Computed values

We ran GGA-PBEsol on trigonal Ru3NiGa2 (P-3m1) and found that its volume per atom is 12.9 Å3/atom.

We ran PET-OMAD-S (machine-learned potential) on monoclinic Si3C4 (C2/m) and found that its volume per atom is 9.9 Å3/atom.

We ran MACE-MPA-0 (machine-learned potential) on tetragonal Al3Cu4 (I4/mmm) and found that its volume per atom is 13.2 Å3/atom.

We ran HSE on Pd2AgCu3 (I4/mmm) and found that its volume per atom is 13.9 Å3/atom.

When HfTaV2Ge2 (P4mm) is calculated with r²SCAN, the volume per atom is 15.7 Å3/atom.

We ran GGA-PBEsol on tetragonal Rb2FeF5 (P4/mmm) (uniaxial strain ε = -1.5% along [001]) and found that its volume per atom is 18.8 Å3/atom. In experiments on unstrained Rb2FeF5 (Pnma), the volume is 16.48 Å³/atom (diffraction).

When tetragonal ZrTiIr4Cu2 (P4/mmm) ((100) biaxial strain, ε = -1%) is calculated with GGA-PBEsol, the volume per atom is 14.0 Å3/atom.

When tetragonal Hf2Ti3CN4 (I4mm) is calculated with CHGNet 0.3.0 (machine-learned potential), the volume per atom is 10.7 Å3/atom.

We ran r2SCAN+rVV10 on MnSnS4 (P2/m) (spins alternating (001) planes) and found that its volume per atom is 20.6 Å3/atom.

When tetragonal Ir2CoAl3 (P4/mmm) is calculated with r2SCAN-L, the volume per atom is 12.9 Å3/atom.

We ran r²SCAN on trigonal Au4Ga3Bi3 (P3m1) and found that its volume per atom is 23.5 Å3/atom.

When rhombohedral Ru6Al (R-3) is calculated with r²SCAN, the volume per atom is 14.1 Å3/atom.

When monoclinic tetrathiafulvalene (C6H4S4) ((001) biaxial strain, ε = +0.5%) is calculated with HSE06+D3(BJ), the volume per atom is 13.5 Å3/atom. As measured, unstrained C6H4S4 (P21/c) has a volume of 14.38 Å³/atom (290 K, diffraction).

When C6H16B2Cl4N2 (P-1) (+1.5% biaxial strain in the (001) plane) is calculated with r2SCAN+D3(BJ), the volume per atom is 10.0 Å3/atom.

When C5H4N2O2 (P21/m) is calculated with PET-OMAD-S+D3(BJ) (machine-learned potential), the volume per atom is 9.4 Å3/atom. Experimentally, it has a volume of 10.17 Å³/atom (293 K, diffraction).

We ran PET-OMat-S (machine-learned potential) on Sr2CoPd3Ga4 (P-4m2) (remark: doubtful: it relaxed to a cell whose proportions differ from the given one's by over 8%) and found that its volume per atom is 19.9 Å3/atom.

We ran HSE on tetragonal CsNaVF2Br4 (I-4m2) and found that its volume per atom is 30.5 Å3/atom.

We ran SevenNet-0 (machine-learned potential) on hexagonal Ru9Pt (P-6m2) and found that its volume per atom is 14.2 Å3/atom.

When monoclinic Cu2SiS3 (Cc) is calculated with HSE, the volume per atom is 17.7 Å3/atom.

We ran PET-OMat-S (machine-learned potential) on B19 WIr and found that its volume per atom is 15.2 Å3/atom. Experiment gives WIr (Pmma) a volume of 14.78 Å³/atom (diffraction).

When scheelite-type yttrium orthovanadate (uniaxial strain ε = -4.5% along [001]) is calculated with rSCAN, the volume per atom is 11.5 Å3/atom. As measured, unstrained YVO4 (I41/amd) has a volume of 13.28 Å³/atom (diffraction).

When orthorhombic Au3SbO6 (Cmmm) is calculated with r²SCAN, the volume per atom is 13.5 Å3/atom.

When tetragonal Hf2ZrTiO8 (I-42m) is calculated with r²SCAN, the volume per atom is 10.9 Å3/atom.

When Cr3WB4 (Pc) is calculated with PET-OMAD-S (machine-learned potential), the volume per atom is 8.8 Å3/atom.